formula; space group; system; measured; theory; remark; result
PbTi3O7; No. 11; -; -; r2SCANh; -; formation energy from the elements -3.01 eV/atom
cohenite (triiron carbide); -; (101)-oriented surface; -; DFT (r2SCAN); -; workfunction 4.24 eV
ScNb2O6; No. 136; -; -; r2SCAN0; -; "computed smallest direct band-gap energy Eg,dir 2.26 eV; crystal density 5.16 g/cm3; decomposition energy ΔEd (compound minus competing phases) 45 meV per atom"
In2AlN3; No. 36; -; -; DFT (r2SCAN); -; "electronic part of the relative permittivity (εel) 6.09; frequency of the lowest Γ-point optical mode 106 cm⁻¹; highest zone-centre phonon wavenumber with the longitudinal-optical (LO) correction 753 cm⁻¹; mean infrared-active phonon frequency 426 cm⁻¹"
PbHg2O4; No. 12; -; -; hybrid DFT (HSE06); -; sulfidation energy with H2S -8.49 eV per H₂S
BaTi(PO4)2; C2/m; -; -; r2SCAN+U; -; K0 70 GPa
wurtzite GaN; P63mc; -; thermal conductivity = 2.3 W/(cm K) (bulk); Boltzmann equation in r2SCAN; -; "relative coherence contribution to the lattice thermal conductivity at 300 K (BTE, r2SCAN) 0.02 %; ratio of maximum to minimum directional lattice thermal conductivity at 300 K from the Boltzmann transport equation with the r2SCAN functional 1.01; r2SCAN BTE phonon thermal conductivity κph in the direction of poorest heat conduction at 300 K 229.87 W/m·K; mean ratio of phonon line width to phonon frequency at 300 K (DFT-BTE, r2SCAN) 0.17 %; Tr(κL)/3 (r2SCAN, T = 300 K) 230.5 W/m·K"
YCoGa2; Cmcm; wavelength: 633, thickness: 10; -; r2SCAN, for the best-conducting or the mean polarisation; above a zero of ε1 at 1.55 eV that is too damped to count; energy of the lowest-lying plasmon mode for the most conducting or the mean polarization 14.26 eV
(112) CaCu6Ge2 surface; No. 123; -; -; DFT (r2SCAN); -; workfunction 4.41 eV
Zn3In2Se6; No. 146; -; -; MPB, on r2SCAN with the gap of HSE06; -; min. pitch of two adjacent waveguides operating at 1550 nm 1559 nm
Bi8Te3; No. 166; -; -; r2SCAN+D4; -; formation energy from the elements -0.12 eV/atom
NiGeO2; P1; -; -; Boltzmann equation in r2SCAN+U; -; "coherence fraction κC/κL at 300 K (r2SCAN+U, BTE) 12.90 %; average frequency-normalised phonon broadening at 300 K from r2SCAN+U Boltzmann transport calculations 5.01 %"
Mn5V4O12; C2/c; -; -; r2SCAN+U; -; frequency of the lowest Γ-point optical mode 92 cm⁻¹
Cd3BeTe4; No. 121; -; -; DFT (r2SCAN); -; K0 44 GPa
(210) tripotassium hexafluoroaluminate surface; No. 225; -; -; r2SCAN+rVV10; -; surface energy 0.52 J m⁻²
copper zinc tin sulphide; No. 121; temperature: 300; thermal conductivity = 3 W/(m K) (300 K, measured total conductivity of a poor electrical conductor); DFT (r2SCAN); -; "κL along the highest-κ direction at 300 K (r2SCAN, BTE) 9.97 W/m·K; isotopically pure average lattice thermal conductivity at 300 K (r2SCAN, BTE) 9.88 W/m·K; four-phonon scattering fraction for heat-carrying modes at 300 K from the Boltzmann transport equation with r2SCAN 19.2 %; Λ50 at 300 K (phonon BTE, r2SCAN) 183.0 nm; κph,a (300 K, r2SCAN BTE) 9.97 W/m·K; BTE-calculated b-direction phonon thermal conductivity κph at 300 K in r2SCAN 9.97 W/m·K"
Li2Cd5O5; C2/m; -; -; Boltzmann equation in r2SCAN; -; "relative coherence contribution to the lattice thermal conductivity at 300 K (BTE, r2SCAN) 12.73 %; mean fractional phonon linewidth ⟨Γ/ω⟩ at T = 300 K from r²SCAN 5.6 %"
NaAg3O2; Ibam; -; -; DFT (r2SCAN); -; K0 69 GPa
Ni4Zn3Ge; I4/mmm; (116) surface, no spin; -; DFT (r2SCAN); -; surface energy 1.53 J m⁻²
Rh8Zn5B4; No. 65; -; -; DFT (r2SCAN); -; average volume per atom 11.9 Å^3/atom
beta-NaFeO2-type magnesium tin nitride; -; -; -; DFT (r2SCAN); -; "shear modulus μ 67 GPa; Young's modulus (Y) 171 GPa"
LaCrSbO6; No. 9; -; -; r2SCANh; -; formation energy from the elements -2.44 eV/atom
(0001) Y2N surface; No. 166; -; -; DFT (r2SCAN); -; valence band maximum below the vacuum level 3.79 eV
TeI3Cl; Pmn21; (120) surface; -; r2SCAN+rVV10; -; surface energy 0.11 J m⁻²